First-principles data

We ran r2SCAN+U on CoAuF8 (C2/m) and found that its maximum magnetic moment on an individual atom is 2.87 Bohr magnetons, its saturation magnetisation μ_0M_s is 0.00 T and its energy change from FM to the most stable non-FM ordering is -2 meV per magnetic atom.
When half-Heusler MnAuSn is calculated with GGA-PBE, the maximum magnetic moment on an individual atom is 4.01 Bohr magnetons, the saturation magnetisation μ_0M_s is 0.74 T, the abs(P(E_F)) is 31 % and the energy change from FM to the most stable non-FM ordering is 110 meV per magnetic atom. When it is measured, the ordered moment is 3.8 μB (for Mn) and the saturation moment per atom is 1.267 μB (saturation magnetisation).
We ran r2SCAN+U on BaFeBO4 (P31c) and found that its maximum magnetic moment on an individual atom is 3.74 Bohr magnetons, its saturation magnetisation μ_0M_s is 0.00 T and its energy change from FM to the most stable non-FM ordering is -11.5 meV per magnetic atom.
We ran r2SCAN+U+rVV10 on RbVMoCl6 (P-6c2) (remark: the magnetic order is undecided) and found that its maximum magnetic moment on an individual atom is 2.48 Bohr magnetons, its saturation magnetisation μ_0M_s is 0.00 T and its energy change from FM to the most stable non-FM ordering is -4 meV per magnetic atom.
We ran HSE on LaAc3Fe4O12 (P42/nmc) and found that its maximum magnetic moment on an individual atom is 3.97 Bohr magnetons, its saturation magnetisation μ_0M_s is 0.00 T and its energy change from FM to the most stable non-FM ordering is -233 meV per magnetic atom.
We ran r2SCAN+U on Cr3F7 (P21/m) and found that its maximum magnetic moment on an individual atom is 2.92 Bohr magnetons, its saturation magnetisation μ_0M_s is 0.00 T and its energy change from FM to the most stable non-FM ordering is -60.9 meV per magnetic atom.
We ran r²SCAN on RaBaReO4 (P4/nmm) and found that its maximum magnetic moment on an individual atom is 1.24 Bohr magnetons, its saturation magnetisation μ_0M_s is 0.00 T and its energy change from FM to the most stable non-FM ordering is -353 meV per magnetic atom.
When Li2Mn3O7 (C2/m) is calculated with PBE+U, the maximum magnetic moment on an individual atom is 2.83 Bohr magnetons, the saturation magnetisation μ_0M_s is 0.00 T and the energy change from FM to the most stable non-FM ordering is -15 meV per magnetic atom.
We ran r²SCAN on MnVF4 (Cmmm) and found that its maximum magnetic moment on an individual atom is 4.23 Bohr magnetons, its saturation magnetisation μ_0M_s is 0.31 T and its energy change from FM to the most stable non-FM ordering is -17 meV per magnetic atom.
We ran r²SCAN on Co6Ga5Ge2 (R-3m) and found that its maximum magnetic moment on an individual atom is 0.89 Bohr magnetons, its saturation magnetisation μ_0M_s is 0.00 T, its abs(P(E_F)) is 0.0 % and its energy change from FM to the most stable non-FM ordering is -1 meV per magnetic atom.
We ran r2SCAN+U on FeO2 (iron dioxide) (P-31m) and found that its maximum magnetic moment on an individual atom is 3.95 Bohr magnetons, its saturation magnetisation μ_0M_s is 0.27 T, its abs(P(E_F)) is 100 % and its energy change from FM to the most stable non-FM ordering is -86 meV per magnetic atom.
We ran r2SCAN+U on Cr2F5 (dichromium pentafluoride) (Cmmm) and found that its maximum magnetic moment on an individual atom is 2.89 Bohr magnetons, its saturation magnetisation μ_0M_s is 0.00 T and its energy change from FM to the most stable non-FM ordering is -86 meV per magnetic atom. Measurements on Cr2F5 (C2/c) find an ordered moment of 3.59 μB (for Cr, 2 K, neutron powder diffraction).
We ran r2SCAN+rVV10 on VClF3 (Aea2) and found that its maximum magnetic moment on an individual atom is 0.78 Bohr magnetons, its saturation magnetisation μ_0M_s is 0.00 T and its energy change from FM to the most stable non-FM ordering is -10 meV per magnetic atom.
When EuSiO3 (europium(II) metasilicate) (P212121) is calculated with r²SCAN, the maximum magnetic moment on an individual atom is 6.74 Bohr magnetons, the saturation magnetisation μ_0M_s is 1.15 T and the energy change from FM to the most stable non-FM ordering is 2 meV per magnetic atom.
We ran r²SCAN on Sc3Ni2As2 (R-3m) (remark: the magnetic order is undecided) and found that its maximum magnetic moment on an individual atom is 0.42 Bohr magnetons, its saturation magnetisation μ_0M_s is 0.06 T, its abs(P(E_F)) is 14 % and its energy change from FM to the most stable non-FM ordering is 0.0 meV per magnetic atom.
When VOBr (vanadium(III) oxide bromide) (R-3m) is calculated with r2SCAN+U (remark: the magnetic order is undecided), the maximum magnetic moment on an individual atom is 1.60 Bohr magnetons, the saturation magnetisation μ_0M_s is 0.47 T and the energy change from FM to the most stable non-FM ordering is 0.0 meV per magnetic atom.